Within r2SCAN meta-GGA, ordered In0.5Al0.5S in C2/c, #15 is found to have an elastic Debye temperature of 200.9 K.
ordered Ge0.75Si0.25 in Pmma, #51 was studied in r2SCAN meta-GGA, where its longest distance from Si to its first shell of neighbours equals 2.410 Å.
Within PET-OMAD-S (machine-learned potential), Mg2Ge2P3N in C2 is found to have a shear modulus (Hill average) of 35.28 GPa, a Young's modulus (Hill average) of 92.13 GPa, a highest zone-centre vibration of the computed cell of 593.8 cm⁻¹, an energy of mixing from MgGeP2 and MgGeN2 in the I-42d structure of 61.79 meV/atom, a Poisson's ratio (Hill average) of 0.306 and a longitudinal speed of sound in a polycrystal of 6.155 km/s.
Within GGA-PBEsol, ordered Si0.5Ge0.25Sn0.25 in P-4m2, #115 is found to have a lattice constant a of 4.073 Å, a lattice constant c of 5.789 Å, a density of 4.280 g/cm³ and a mean distance to the nearest neighbour of 2.469 Å.
ordered Mg0.5Zn0.5O in P3m1, #156 (+2% biaxial strain parallel to (0001), zero out-of-plane strain) was studied in HSE06 hybrid DFT, where its computed smallest direct gap equals 3.259 eV. When Mg0.5Zn0.5O (alloy, P63mc) is measured, the band gap is 4.5 eV (film).
Within GGA-PBEsol, NiRhLa2B2N2 in P-4m2, #115 is found to have a bulk modulus of 176 GPa.
V4GePN2 in P-6m2, #187 was studied in r²SCAN+rVV10, where its volume equals 11.2 Å³/atom.
Within r²SCAN+rVV10, PtTeClF in P-1, #2 is found to have a shear modulus (Hill average) of 13.61 GPa, a Young's modulus (Hill average) of 35.81 GPa, a highest zone-centre vibration of the computed cell of 418.6 cm⁻¹ and a Poisson's ratio (Hill average) of 0.315.
VS2 (vanadium(IV) sulfide) in R-3m, #166 (biaxially strained by -0.8% in the (0001) plane) was studied in TM, where its computed band gap equals 0.00 eV.
antiperovskite SnCa3O in Pm-3m, #221 (-3% strain applied along the [111] axis) was studied in GAM, where its energy relative to the unstrained cell equals 8.076 meV/atom and its uniaxial stress, positive in tension equals -3.539 GPa.
rutile GeO2 in P42/mnm (+4.5% shear strain between [001] and [110]) was studied in GGA-PBEsol, where its energy relative to the unstrained cell equals 8.458 meV/atom and its shear stress equals 6.392 GPa.
Within r²SCAN+D3(BJ), TiZrSe2Te2 in P3m1, #156 (+0.5% strain applied along the [11-20] axis) (remark: without LO-TO splitting) is found to have a highest zone-center phonon of 281 cm-1.